Computed values

Compound & Symmetry & System & lab value & Method & Remark & Result \\
\hline
β-Si$_{3}$N$_{4}$ & - & - & formation enthalpy -828 kJ/mol (powder, 298.15 K, fluorine combustion calorimetry) & LAK & doubtful: it includes the strain energy of another functional's geometry & E$_{form}$ -1.28 eV/atom \\
In8WSSe6 & P3m1 & at 1.5 GPa & - & r2SCAN+rVV10 & - & a-axis lattice constant 3.927 Å; unit cell dimension c 32.18 Å; calculated density 6.214 g/cm3; average distance from each atom to its closest neighbor 2.604 Å; minimum first-shell distance around Se 2.450 Å; maximum first-shell bond length around selenium 2.623 Å \\
Ti4ZnPbC2 & P-6m2 & -1% uniaxial strain along [11-20] & - & PBE & - & mean transverse strain ε$_{trans}$ 0.213 % \\
K$_{2}$Zn$_{6}$O$_{7}$ & #136 & +1.5% biaxial strain in the (100) plane, other dimensions held & - & SevenNet-l3i5 (machine-learned potential) & - & strain energy E$_{s}$ 1.349 meV per atom; ⟨σ$_{∥}$⟩ (tension positive) 2.314 GPa \\
Cs$_{5}$RbI$_{6}$ & #10 & - & - & PBE & doubtful & reciprocal of the direction-averaged inverse hole effective mass 1.053 m_e \\
HfZr3S8 & P1 & - & - & HSE06@PBE & - & calculated lowest direct bandgap 2.019 eV \\
PbAl$_{2}$TiO$_{6}$ & #123 & - & - & SevenNet-l3i5 (machine-learned potential) & - & E$_{form}$ -2.18 eV/atom \\
RbKS3 & Cmc21 & - & - & LDA & - & reciprocal of the direction-averaged inverse hole effective mass 2.666 m_e \\
PdMg & #123 & - & - & PBEsol & - & K$_{0}$ 108 GPa \\
Ir$_{3}$Ni$_{5}$Ge$_{2}$Si$_{6}$ & #6 & -2% biaxial strain in the (001) plane & - & PBE & - & V/N 13.4 Å^3/atom \\
PbRu2SnO6 & P4/mmm & - & - & PBEsol & - & a-axis lattice constant 3.923 Å; unit cell dimension c 7.841 Å; calculated density 8.589 g/cm3; average distance from each atom to its closest neighbor 2.118 Å \\
Sr$_{4}$RhNbO$_{8}$ & #12 & - & - & PBEsol & - & calculated density 5.749 g/cm3; average distance from each atom to its closest neighbor 2.111 Å; a-axis lattice constant 13.10 Å; unit cell dimension b 3.989 Å; unit cell dimension c 7.812 Å; conventional unit-cell parameter β 107.4 degrees \\
YSc$_{2}$Ga$_{2}$N$_{5}$ & #166 & - & - & PET-MAD-S 1.6 (machine-learned potential) & - & K$_{0}$ 203 GPa \\
Si$_{3}$Ge$_{2}$Sn & #156 & -1% uniaxial strain along [0001] & - & PBE & - & density of states N(E) averaged over approximately E$_{F}$ ± 0.2 eV 0.061 states/eV per atom; strain energy E$_{s}$ 1.025 meV per atom; uniaxial stress (tension positive) -1.374 GPa \\
Ti$_{2}$Nb$_{2}$Si$_{3}$Ge & #25 & - & - & PET-OMAD-S (machine-learned potential) & - & lowest zone-centre optic mode frequency (negative when imaginary) 51.10 cm⁻¹ \\
Ba$_{3}$AlPO$_{7}$ & #186 & - & - & r2SCAN & - & E$_{form}$ -3.07 eV/atom \\
CaMg2PBi & P3m1 & - & - & WC & - & lowest zone-centre optic mode frequency (negative when imaginary) 104.6 cm⁻¹ \\
Ge$_{2}$SSe & #166 & - & - & MACE-MPA-0 (machine-learned potential) & - & E$_{form}$ -0.20 eV/atom \\
FeNi$_{3}$ & #123 & - & FeNi3 (Pm-3m): saturation moment per atom 1.183 μB (magnetic induction) & r2SCAN & - & total magnetic moment per atom 1.24 μB per atom \\
SnCdSeTe & #25 & - & - & PBEsol & - & density of states N(E) averaged over approximately E$_{F}$ ± 0.2 eV 0.144 states/eV per atom; Hill-averaged shear modulus G$_{H}$ 20.20 GPa; E$_{Hill}$ 51.26 GPa; Voigt-Reuss-Hill Poisson ratio ν$_{VRH}$ 0.269; longitudinal wave speed c$_{L}$ in a polycrystal 3.118 km/s; speed of sound (shear waves, polycrystal) 1.754 km/s \\
dhcp Al & P63/mmc & at 6 GPa & - & r2SCAN & without LO-TO splitting & highest optical phonon frequency at Γ 387 cm⁻¹ \\
ThGeTe & #139 & - & - & r2SCAN & doubtful & density of states N(E) averaged over approximately E$_{F}$ ± 0.2 eV 0.136 states/eV per atom \\
ZrHfTi$_{2}$O$_{8}$ & #2 & +2% biaxial strain in the (001) plane & - & PBE & - & maximum first-shell bond length around titanium 2.084 Å; ε$_{⊥}$ (normal to the (001) plane) -1.412 % \\
K$_{3}$Li$_{3}$Bi$_{2}$ & #187 & - & - & r2SCAN+D3(BJ) & - & calculated lowest direct bandgap 0.646 eV \\